Calculated properties

Compound & Symmetry & System & Method & Remark & Result & observed \\
\hline
monoclinic Ga2 Ge1 O7 Si1 & Cm, No. 8 & - & MACE-MPA-0 (machine-learned potential) & - & lowest optical phonon at the zone centre (negative if imaginary) -34.21 cm⁻¹ & - \\
SnSi7 & P3m1 & on the lattice of GeSi7 & DFT (LDA) & - & density of states within about 0.2 eV of the Fermi level 0.108 states/eV per atom & - \\
orthorhombic Co1 Cs1 F5 Pt1 & Imma, No. 74 & - & PBE+U & - & energy of formation -2.19 eV/atom & - \\
hexagonal ordered GaSe$_{0.5}$S$_{0.5}$ & P-6m2, No. 187 & - & PBE+D3(BJ) & - & calculated band gap 0.99 eV & - \\
trigonal Ge2 Sc2 Te5 & P-3m1, No. 164 & - & rev-vdW-DF2 & - & lattice constant a 4.168 Å; lattice constant c 17.06 Å; density 5.648 g/cm³; mean distance to the nearest neighbour 2.915 Å; shortest distance from Ge to its first shell of neighbours 2.962 Å; longest distance from Ge to its first shell of neighbours 2.991 Å & - \\
trigonal C1 Si3 & P3m1, No. 156 & +1% biaxial strain in the (0001) plane, other dimensions held & DFT (LDA) & - & density of states within about 0.2 eV of the Fermi level 0.166 states/eV per atom & - \\
trigonal As2 Ga3 In1 Sb2 & P3m1, No. 156 & +2.4% biaxial strain in the (0001) plane & DFT-PBE & without LO-TO splitting & top optical phonon 229 cm-1 & - \\
monoclinic Ge2 O6 Sn1 & C2, No. 5 & -1% biaxial strain in the (010) plane & DFT (LDA) & doubtful: it relaxed to a cell whose proportions differ from the given one's by over 8% & hole mass (harmonic mean over directions) 2.148 m_e; energy relative to the unstrained cell 0.693 meV/atom; mean in-plane stress, positive in tension -0.882 GPa & - \\
tetragonal Nb1 O2 Se2 Y1 & P-4m2, No. 115 & - & DFT-PBE & - & density 5.346 g/cm³; mean distance to the nearest neighbour 2.378 Å; lattice constant a 4.171 Å; lattice constant c 6.638 Å; mean distance from the Se site to its 2 nearest neighbours 2.419 Å & - \\
cubic Ag1 Au2 Ni1 & F-43m, No. 216 & - & DFT-r2SCAN & - & energy of formation 0.15 eV/atom & - \\
ordered W$_{0.5}$Mo$_{0.5}$S$_2$ & - & nanosheet, +6% uniaxial strain in its plane, at right angles to a shortest lattice vector & HSE06@PBE & - & electron affinity 4.02 eV & - \\
monoclinic Ag1 Au1 Te4 & P2/c, No. 13 & +0.75% uniaxial strain along [010] & DFT-r2SCAN & - & volume 29.6 Å³/atom & unstrained Ag1 Au1 Te4 (P2/c): volume = 27.81 Å³/atom (diffraction) \\
orthorhombic Ca2 In2 O5 & Ima2, No. 46 & +1% biaxial strain in the (001) plane, other dimensions held & MACE-MPA-0 (machine-learned potential) & - & energy relative to the unstrained cell 2.155 meV/atom; mean in-plane stress, positive in tension 2.283 GPa & - \\
monoclinic As3 W2 & C2/m, No. 12 & -0.8% uniaxial strain along [100] & PET-OMat-S (machine-learned potential) & - & energy relative to the unstrained cell 0.497 meV/atom; uniaxial stress, positive in tension -1.134 GPa & - \\
trigonal Au1 In1 Sb2 & P3m1, No. 156 & - & PET-OMat-S (machine-learned potential) & - & lowest optical phonon at the zone centre (negative if imaginary) 38.24 cm⁻¹ & - \\
SrCaTiSnO6 & Pmm2 & - & rigid-ion Morse (force field) & doubtful; without LO-TO splitting & top optical phonon 824 cm-1 & - \\
InGaSe2 & - & sheet, +4.8% biaxial strain in its plane & HSE06@PBE & - & electron affinity 4.68 eV & - \\
Li3TaO4 & Pmn21 & +1% uniaxial strain along [001], other dimensions held & DFT-PBEsol & doubtful & hole mass (harmonic mean over directions) 3.579 m_e & - \\
alpha-titanium & P6$_3$/mmc, No. 194 & - & DFT-PBEsol & without LO-TO splitting & top optical phonon 192 cm-1 & - \\
TaNbN2 & P-6m2 & +4.5% uniaxial strain along [11-20], other dimensions held & PET-OMat-S (machine-learned potential) & - & energy relative to the unstrained cell 38.28 meV/atom; uniaxial stress, positive in tension 23.56 GPa & - \\
rhombohedral Ag1 Cr1 Se1 Te1 & R3m, No. 160 & - & DFT-r2SCAN & - & density of states within about 0.2 eV of the Fermi level 0.428 states/eV per atom; mean Fermi velocity 4.018 10⁵ m/s; spin polarisation near the Fermi level 91.50 %; largest spin moment on one atom 3.434 μB & - \\
simple cubic antimony & - & - & MS2 & - & density of states within about 0.2 eV of the Fermi level 0.471 states/eV per atom; mean Fermi velocity 16.03 10⁵ m/s & - \\
rhombohedral Fe3 O6 S1 & R3, No. 146 & at 15 GPa & HSEsol & - & net moment 0.40 μB/atom & - \\
TiSnSe4 & P2/m & -2% biaxial strain in the (100) plane & DFT (LDA) & - & volume 22.5 Å³/atom & - \\
spinel tin(IV) nitride & - & - & HSE06@PBE & - & calculated smallest direct gap 1.548 eV & band gap = 1.6 eV (γ, spinel, direct, approximate) \\
tetragonal Cd1 Rb1 Sb1 & P4/nmm, No. 129 & +2.4% biaxial strain in the (001) plane, other dimensions held & DFT-r2SCAN & doubtful & energy relative to the unstrained cell 6.149 meV/atom & - \\
orthorhombic Al1 Ga2 Sb3 & Imm2, No. 44 & +1% uniaxial strain along [100] & MACE-MPA-0 (machine-learned potential) & - & energy relative to the unstrained cell 0.638 meV/atom; uniaxial stress, positive in tension 0.683 GPa & - \\
trigonal N6 Ti1 W5 & P-31m, No. 162 & - & DFT-PBE & - & lowest optical phonon at the zone centre (negative if imaginary) 104.0 cm⁻¹ & - \\
CdCoO2 & R3m & - & DFT-PBE & not the ground state & mean Fermi velocity 1.418 10⁵ m/s; largest spin moment on one atom 2.546 μB & - \\
In3GaSe4 & I422 & +2.4% biaxial strain in the (110) plane & DFT-PBEsol & - & energy relative to the unstrained cell 5.655 meV/atom; mean in-plane stress, positive in tension 1.462 GPa & - \\
rhombohedral Al5 N7 Y2 & R-3m, No. 166 & - & PET-MAD-S 1.6 (machine-learned potential) & - & bulk modulus 214 GPa & - \\
rhombohedral Al1 Ga2 In1 O6 & R3, No. 146 & -1% biaxial strain in the (0001) plane & WC & - & mean electron mass 0.25 m_e & - \\